First-principles data

LDA gives hexagonal Ag1 Zn5 [P6̄2m] a volume of 13.5 Å³ per atom.
rVV10 predicts that HgO [P3221] (+2.4% uniaxial strain along [0001]) has a volume of 17.2 Å³ per atom. When unstrained HgO (Imm2) is measured, the volume is 16.13 Å³/atom (diffraction).
PBEsol gives trigonal Be1 Cd2 S1 Se2 [P3m1] a volume of 18.7 Å³ per atom.
PBEsol predicts that monoclinic Ca1 Sb2 [P2₁/m] has a volume of 27.1 Å³ per atom.
HSE06 predicts that cubic As1 Hf3 Ta1 [Pm3̄m] has a volume of 23.1 Å³ per atom.
r²SCAN gives tetragonal Hf2 N1 [I4₁/amd] a volume of 15.5 Å³ per atom.
PBEsol predicts that tetragonal Al4 Ga1 N5 [I4/m] has a volume of 8.5 Å³ per atom.
PBEsol predicts that tetragonal Ge2 La1 Si1 Ti1 [I4̄m2] has a volume of 19.3 Å³ per atom.
LDA gives monoclinic Br1 S1 Sc1 [C2/m] a volume of 26.0 Å³ per atom.
PBEsol predicts that tetragonal Mg3 Se5 Zn2 [I4̄m2] (+2% uniaxial strain along [110]) has a volume of 24.7 Å³ per atom.
PET-OMat-S (machine-learned potential) predicts that tetragonal Ga2 Ge1 Mg1 N4 [I4̄2m] (-1% uniaxial strain along [001]) has a volume of 11.9 Å³ per atom.
r²SCAN predicts that tetragonal Hg3 Mg2 O5 [I4/mmm] has a volume of 12.9 Å³ per atom.